First-principles data

| compound | space group | system | theory | remark | result | experiment |
|---|---|---|---|---|---|---|
| ScPt5 | P6/mmm, hexagonal | - | vdW-DF-cx | - | density of states within about 0.4 eV of the Fermi level 0.720 states/eV per atom | - |
| TiCo2NiSi5 | P3m1, trigonal | neutral Ni_Co defect (next to 5 Si and 3 Ti), 36-atom cell, from the pure elements | DFT (PBEsol) | - | defect formation energy 0.10 eV | - |
| W4Rh5Zn | P4/mmm, tetragonal | (110) surface plane, 5.8 Å film | DFT (PBEsol) | - | density of states within about 0.2 eV of the Fermi level 0.908 states/eV per atom | - |
| MoAs2 (molybdenum diarsenide) | Cmc21, orthorhombic | - | DFT (PBEsol) | - | volume 16.7 Å³/atom | MoAs2 (C2): volume = 16.77 Å³/atom (diffraction) |
| LaRhCuZn | R3m, rhombohedral | (11-20) surface plane, 6.4 Å film | hybrid DFT (HSE06) | - | work function 3.44 eV | - |
| FeSi-type RuSi | P213 | Cr substituting for Ru, 1 in 16 | PBEsol+DMFT | - | largest lasting moment of a d shell in the paramagnet 2.033 μB; largest instantaneous moment of a d shell 2.636 μB | - |
| Cu4MnTeSe3 | Cm, monoclinic | - | PET-OMat-S (machine-learned potential) | - | bulk modulus 59 GPa | - |
| MgIr8 | I4/mmm, tetragonal | - | SevenNet-0 (machine-learned potential) | - | lowest optical phonon at the zone centre (negative if imaginary) 23.99 cm⁻¹ | - |
| Sr3Zr2RuO9 | P4/mmm | Y substituting for Sr (site 1 of 2), 1 in 6 | DFT (PBEsol) | - | density of states within about 0.4 eV of the Fermi level 0.181 states/eV per atom; spin polarisation near the Fermi level -26.76 %; largest spin moment on one atom 0.939 μB | - |
| FrPbBi | Imm2, orthorhombic | - | DFT (PBEsol) | - | volume 41.0 Å³/atom | - |
| ScGeTe3 | - | I_Te defect (next to 3 Ge and 3 Sc) in a sheet, 1 in 12 | DFT (r2SCAN) | - | lattice constant a 4.020 Å; lattice constant b 7.328 Å; height between the outermost atoms 7.225 Å; mean distance from the doped site to its 6 nearest neighbours 3.202 Å; change in area per atom 1.493 % | - |
| GeS (germanium monosulfide) | P63mc, hexagonal | - | PET-OMat-S (machine-learned potential) | doubtful: it includes the strain energy of another functional's geometry | energy of formation -0.21 eV/atom | GeS (orthorhombic, Pnma): formation enthalpy = -69 kJ/mol |
| Ir2PtNiAl4 | P4mm, tetragonal | (110) surface plane, 4.2 Å film | DFT (r2SCAN) | - | surface energy 1.97 J/m2 | - |
| BaNi2SnSb | P4/nmm, tetragonal | (100) surface plane, 4.5 Å film | DFT (PBEsol) | - | surface energy 0.79 J/m2 | - |
| Sc3Rh4Cu | R-3m, rhombohedral | - | rev-vdW-DF2 | - | density of states within about 0.2 eV of the Fermi level 0.406 states/eV per atom | - |
| CsRbPtBi2 | Cmcm, orthorhombic | - | DFT (r2SCAN) | - | volume 39.6 Å³/atom | - |
| Pt3Zn2 | P4/mmm | - | hybrid DFT (HSE06) | - | computed band gap 0.00 eV | - |
| CsBr2 | I4/mmm, tetragonal | (110) surface plane, 6.9 Å film | hybrid DFT (HSE06) | - | ionization energy 6.30 eV | - |
| tetragonal strontium tungstate | - | Lu_Sr defect, 10% Lu | r2SCAN+rVV10 | - | net spin moment of the cell 1 μB | - |
| Co3Si | P63/mmc, hexagonal | Mn_Co defect, 1 in 18 | DFT (LDA) | - | density of states within about 0.4 eV of the Fermi level 1.336 states/eV per atom; spin polarisation near the Fermi level 0.10 %; net spin moment of the cell 2.683 μB; largest spin moment on one atom 1.769 μB | - |
| A15 Mo3Pt | - | Zn_Pt defect, 1 in 8 | hybrid DFT (HSE06) | - | substitution energy 0.46 eV | - |
| Lu2Te3 (lutetium(III) telluride) | Fddd, orthorhombic | neutral V_Lu defect (site 2 of 2), 40-atom cell, Te-rich | r2SCAN+D3(BJ) | doubtful: it includes the strain energy of another functional's geometry | defect formation energy 2.20 eV | - |
| V2Pt2SSe7 | Pm, monoclinic | Te_Se defect (site 2 of 7), 1 in 14 | rVV10 | - | density of states within about 0.4 eV of the Fermi level 0.473 states/eV per atom; spin polarisation near the Fermi level 42.56 %; net spin moment of the cell 3.456 μB; largest spin moment on one atom 1.032 μB | - |
| Hf4MoPd3 | P4/mmm, tetragonal | neutral Hf_Mo defect, 32-atom cell, from the pure elements | DFT (PBEsol) | - | defect formation energy 0.81 eV | - |